First-principles data

rMS-RPBEl predicts that TiCrMnAl in F$\bar{4}$3m (remark: doubtful: it includes the strain energy of another functional's geometry) has a formation energy of -0.2 eV/atom.
OFR2 gives VAu$_3$ in Pm$\bar{3}$m a spin polarisation near the Fermi level of 57.02 % and a largest spin moment on one atom of 2.569 μB.
vdW-DF3-opt1 gives a neutral Sc-on-Zn antisite (Sc$_{Zn}$) (site 1 of 2) in Sc$_4$Zn$_3$Al in R$\bar{3}$m (simulation box of 32 atoms) a density of states within about 0.4 eV of the Fermi level of 0.962 states/eV per atom.
optB86b-vdW predicts that a neutral Ge-on-As antisite (Ge$_{As}$) in La$_2$Ni$_2$GeAs in P$\bar{6}$m2 (simulation box of 24 atoms) has a density of states within about 0.4 eV of the Fermi level of 0.784 states/eV per atom.
HISS predicts that the (110) surface of AuO in P21/c (7.8 Å film) (remark: doubtful: it includes the strain energy of another functional's geometry) has a surface energy of 1.3 J/m2.
PBEsol gives Ti$_5$NbRu$_6$(001) in Immm (slab thickness = 13.0 Å) a surface energy of 2.8 J/m2.
HSE06 predicts that neutral interstitial Te (Te$_{i}$) in Ba$_2$GeTe$_5$ in Cm (simulation box of 32 atoms) has a density of states within about 0.4 eV of the Fermi level of 0.107 states/eV per atom.
HSE06 gives substitutional H on the O site (H$_{O}$) in ilmenite-type magnesium metasilicate (1/42 substitution) a lattice constant a of 4.740 Å, a lattice constant c of 13.53 Å, a mean distance from the doped site to its 3 nearest neighbours of 1.931 Å and a change in volume per atom of 0.593 %.
HSE06 predicts that substitutional C on the N site (C$_{N}$) (site 3 of 4) in Sc$_6$InN$_7$ in I4/mmm (7.14% C doping) (remark: doubtful: the cell isn't fully relaxed) has a calculated gap between filled and empty levels of 0.000 eV.
r²SCAN+SOC predicts that substitutional Be on the Pt site (Be$_{Pt}$) in L12 TiPt$_3$ (1/24 substitution) has a density of states within about 0.4 eV of the Fermi level of 0.817 states/eV per atom.
r2SCAN gives Sc$_2$AsTe(11$\bar{2}$0) in P6$_3$/mmc (slab thickness = 3.9 Å) a surface energy of 0.8 J/m2.
r2SCAN predicts that a neutral Al-on-In antisite in In2Al2P3As in Cmm2 (32-atom cell) has a mean outward shift of the defect site's first shell of neighbours of -0.142 Å and a largest shift of a host atom of 0.144 Å.
r2SCAN predicts that WMo$_2$O$_6$(001) in P4$_2$/mnm (slab thickness = 8.1 Å) has a work function of 3.3 eV.
r2SCAN predicts that the (100) surface of Ca2Mg5Y in I4/mmm (8.0 Å film) has a surface energy of 0.7 J/m2.
PET-OMat-S (machine-learned potential) gives Mn substituting for Si in Nb3Si2 in P4/mbm (1 in 12) a substitution energy of 1.7 eV.
r2SCAN predicts that substitutional Hf on the La site (Hf$_{La}$) (14-fold site) in La$_3$Ir$_2$ in R$\bar{3}$ (1/18 substitution) has a density of states within about 0.4 eV of the Fermi level of 0.781 states/eV per atom.
r²SCAN+rVV10 predicts that a neutral S vacancy (next to 2 Mn and 1 Pt) in Mn3PtS8 in R-3m (24-atom cell) has a net spin moment of the cell of 18 μB and a largest spin moment on one atom of 3.381 μB.
r2SCAN gives substitutional Ge on the Al site (Ge$_{Al}$) (site 2 of 2) in Ga$_4$Al$_2$BP$_7$ in R3m (1/6 substitution) a lattice constant a of 3.782 Å, a lattice constant c of 64.95 Å, a mean distance from the doped site to its 4 nearest neighbours of 2.358 Å and a change in volume per atom of 0.051 %.
LDA gives CdHg$_2$Zn$_2$Se$_5$(100) in I$\bar{4}$m2 (slab thickness = 8.3 Å) an ionization potential of 5.5 eV.
DD-r²SCANH gives Sr$_2$YTaO$_6$ (strontium yttrium tantalate) in I4/m a calculated band gap of 6.3 eV. In experiments on Sr2YTaO6 (P21/c), the band gap is 4.7 eV (powder, diffuse reflectance).
MACE-MPA-0 (machine-learned potential) predicts that Ir$_3$Zn$_7$(100) in C2/m (slab thickness = 13.3 Å) has a surface energy of 1.5 J/m2.
HSE06 predicts that SrAgTeF in P4/nmm has a formation energy of -2.1 eV/atom.
MACE-MPA-0 (machine-learned potential) gives Ba2Ga3Al4Ge in P-4m2 a volume of 23 Å³/atom.
HSE06 predicts that Ag$_4$TeO$_4$S in P2$_1$3 has a calculated widest gap near the Fermi level of 1.816 eV and a calculated gap between filled and empty levels of 1.816 eV.
HSE12 gives Zr$_5$In$_3$ in Fmmm a density of states within about 0.2 eV of the Fermi level of 0.665 states/eV per atom.
rSCAN predicts that Ta$_6$Ir$_5$Ru$_3$Al$_2$ in I4mm has a density of states within about 0.4 eV of the Fermi level of 0.655 states/eV per atom.
HSE06 predicts that CuTiGe(001) in I4/mmm (slab thickness = 13.0 Å) has a calculated band gap of 0.0 eV.
optB88-vdW gives Ca2Pt2Pd2P3 in I-4m2 a density of states within about 0.2 eV of the Fermi level of 0.417 states/eV per atom.
r²SCAN+rVV10 gives ScNbCo$_2$Sb$_2$(100) in Pmn2$_1$ (slab thickness = 10.5 Å) a surface energy of 2.1 J/m2.
rSCAN gives the (110) surface of Pb3SnS2Se2 in P4/mmm (14.9 Å film) a calculated smallest direct gap of 0.486 eV.
r2SCAN gives BaMnP$_2$Se$_8$(10$\bar{1}$0) in P$\bar{3}$ (slab thickness = 5.3 Å) a mean distance to the nearest neighbour of 2.388 Å, a distance between the film's outermost nuclei of 3.562 Å and a shortest distance between two atoms of 2.199 Å.
r²SCAN+D3(BJ) gives neutral interstitial Te (Te$_{i}$) in InGa$_3$Te$_3$S in P3m1 (simulation box of 32 atoms) a largest shift of a host atom of 1.635 Å.